formula	symmetry	system	method	remark	result	measured
Na₂Pd₃O₄	Immm	-	DFT-PBEsol	-	calculated largest energy gap near the Fermi level 0.373 eV; calculated highest occupied to lowest unoccupied eigenvalue gap 0.373 eV	-
Pb₄SnSe₂Te₃	C2/m	Bi replacing Te (Bi_Te) (site 2 of 2), on 1 of 9 sublattice sites	DFT-r2SCAN	doubtful: the cells may differ in a second way, such as a distortion that only some of them made, so their differences needn't come from the stated change	calculated largest energy gap near the Fermi level 0.536 eV	-
ordered In₀.₅Al₀.₅S	Pnma	neutral antisite Al on the In sublattice (Al_In), 32 atoms/cell	DFT (LDA)	-	calculated largest energy gap near the Fermi level 0.771 eV; calculated highest occupied to lowest unoccupied eigenvalue gap 0.771 eV	-
KMnSbCl6	P312	-	RS-DDH	-	calculated largest energy gap near the Fermi level 5.234 eV; calculated highest occupied to lowest unoccupied eigenvalue gap 5.234 eV; highest spin moment of any atom 4.582 μ_B	-
Mg2PN3	Cmc21	Se substituting for P, 1 in 6	DSH	doubtful	calculated largest energy gap near the Fermi level 3.034 eV	undoped Mg2PN3 (Cmc21): band gap 5.0 eV (powder, diffuse reflectance)
Bi₂FeAlO₆	R3̄	neutral antisite Fe on the Bi sublattice (Fe_Bi), 40 atoms/cell	MVS	not the ground state	calculated largest energy gap near the Fermi level 1.176 eV; calculated highest occupied to lowest unoccupied eigenvalue gap 1.176 eV	-
MgZn₂O₃	P3m1	Ag replacing Zn (Ag_Zn) (site 4 of 4), on 1 of 16 sublattice sites	rev-vdW-DF2	-	calculated largest energy gap near the Fermi level 0.925 eV; calculated highest occupied to lowest unoccupied eigenvalue gap 0.000 eV	MgZn2O3 (alloy, P63mc): band gap 3.99 eV (film, optical transmission)
RbMgH₂F	P4/mmm	neutral Mg vacancy (V_Mg), 40 atoms/cell	DD-r²SCANH	-	calculated largest energy gap near the Fermi level 4.040 eV; calculated highest occupied to lowest unoccupied eigenvalue gap 0.000 eV; cell spin magnetic moment 2 μ_B; highest spin moment of any atom 0.275 μ_B	-
Ga₇P₄As₃	Cm	neutral Ga vacancy (V_Ga) (site 6 of 7), 42 atoms/cell	TPSSh	doubtful: the moment doesn't fit the electron count, so bands are partly filled on this k-mesh	calculated largest energy gap near the Fermi level 0.837 eV; calculated highest occupied to lowest unoccupied eigenvalue gap 0.000 eV; cell spin magnetic moment 1.5 μ_B; highest spin moment of any atom 0.199 μ_B	-
wolframite-type MgMoO₄	-	P replacing O (P_O) (next to 1 Mg and 2 Mo), 6.25% P doping	TPSSh	doubtful	calculated largest energy gap near the Fermi level 1.142 eV	undoped MgMoO4 (C2/m): band gap 4.97 eV (single crystal, optical absorption edge)
AuAgC4N4	P2/c	Hg substituting for Ag, 1 in 4	DFT-HSE06	-	calculated largest energy gap near the Fermi level 1.825 eV; calculated highest occupied to lowest unoccupied eigenvalue gap 1.508 eV; cell spin magnetic moment 1 μ_B; highest spin moment of any atom 0.448 μ_B	-
beta-TeO₃	-	In replacing Te (In_Te), on 1 of 8 sublattice sites	DFT-PBEsol	-	calculated largest energy gap near the Fermi level 1.130 eV; calculated highest occupied to lowest unoccupied eigenvalue gap 0.000 eV	undoped TeO3 (VF3-type rhombohedral (phase I, beta-TeO3), R-3c): band gap 3.25 eV (powder)